PBEsol run on SnCd2Se2Te (space group P3m1), P_Se (next to 3 Cd and 3 Sn), substitution level 1/8 finished: substitution energy = 1.05 eV
LDA run on YSc3In2P3N3 (space group C2/m) (remark: doubtful: the gap is so narrow that the bands may be crossed or inverted) finished: calculated VBM–CBM gap = 0.09 eV
r2SCAN run on ThRu3B2 (space group P6/mmm) finished: K_0 = 242 GPa
PBE run on PdNi (11-20) surface (space group R-3m), slab thickness = 5.4 Å finished: electron work function = 4.68 eV
LDA run on Na2Cd3S4 (space group P-43m) (remark: doubtful: it includes the strain energy of another functional's geometry) finished: heat of formation = -0.82 eV/atom
PBEsol run on Hg5STe4 (100) surface (space group Imm2), slab thickness = 6.8 Å finished: electron affinity = 4.24 eV
rigid-ion Morse (force field) run on tetragonal SrTiO3 (space group I4/mcm), (100) surface, 5.5 Å film (remark: doubtful) finished: specific surface energy = 1.35 J m⁻²
r2SCAN run on YHO2 (space group Pmn21) (remark: doubtful: it includes the strain energy of another functional's geometry) finished: heat of formation = -2.88 eV/atom
SevenNet-0 (machine-learned potential) run on TiO2-II (space group Pbcn) finished: V/N = 10.5 Å³/atom [measured: TiO2 (P42/mnm): volume 10.39 Å³/atom (diffraction)]
LAK run on GeSn2SiO8 (space group Pmmm) (remark: doubtful: it includes the strain energy of another functional's geometry) finished: excess enthalpy over a mechanical mixture of Pmmm GeSi3O8 and Pmmm GeSn3O8 = 66.76 meV per atom
r2SCAN run on rock-salt NaCl (001) surface, slab thickness = 11.2 Å finished: mean distance to the closest neighbouring atom = 2.779 Å, separation of the film's two opposite outermost atomic planes = 8.505 Å
PBE run on ZrO2 (space group Ccce), F substituting for O, under -3.6% of biaxial strain in the (110) plane, 1 in 16 finished: substitution energy = 1.57 eV
PBE run on PtCoO2 delafossite (11-20) surface, slab thickness = 5.6 Å finished: electron work function = 4.78 eV
SevenNet-l3i5 (machine-learned potential) run on tiemannite (HgSe) finished: K_0 = 43 GPa [measured: bulk modulus 51.6 GPa (zinc blende, high-pressure elastic constant measurement)]
PBEsol run on hcp Li finished: N(E) within ~0.4 eV of E_F = 0.477 states/eV per atom, direction-averaged Drude plasma frequency = 6.485 eV, ab-plane unscreened plasma frequency = 6.396 eV, c-axis Drude plasma frequency = 6.659 eV, product of resistivity and electron mean free path, averaged over directions = 9.702 10⁻¹⁶ Ω m², ab-plane ρ × λ = 9.857 10⁻¹⁶ Ω m² [measured: Li (Im-3m): plasma energy 6.4 eV (by fitting optical data)]
PBE run on LuSbO3 (space group R-3) finished: V/N = 15.4 Å³/atom
PBE+D3(BJ) run on Sn3S4Se2 (space group Cm), free-standing 2D crystal, 2L finished: mean distance to the closest neighbouring atom = 2.614 Å, geometric thickness (center to center of the outermost atoms) = 9.031 Å, mean interlayer d-spacing = 5.907 Å
PBE run on Tl3AsSe3 (space group R3m) finished: calculated largest energy gap near the Fermi level = 0.903 eV, calculated E_gap (HOMO-LUMO) = 0.903 eV [measured: band gap 1.3 eV]
SCAN run on Pb2TeS (space group R-3m), Se_S, -1.5% biaxial strain in the (0001) plane (cubic {111}), 1 in 7 substituted finished: substitution energy = 0.04 eV
optB88-vdW run on NaCl-type KH finished: V/N = 22.2 Å³/atom [measured: volume 23.15 Å³/atom (diffraction)]
PBE run on TaSi2, slab cut parallel to the (0001) plane, thickness ≈ 11 Å, Nb substituted for the outermost Ta finished: N(E) within ~0.2 eV of E_F = 0.722 states/eV per atom
HSE06 run on Ga3PAsSb (11-20) surface (space group P3m1), slab thickness = 8.2 Å finished: electron affinity = 3.70 eV
LDA run on TaWS4 (space group P-3m1) finished: heat of formation = -1.13 eV/atom
r2SCAN+D3(BJ) run on Ga2TeSe (space group P3m1), sheet, 4 layers (remark: doubtful) finished: IP = 5.65 eV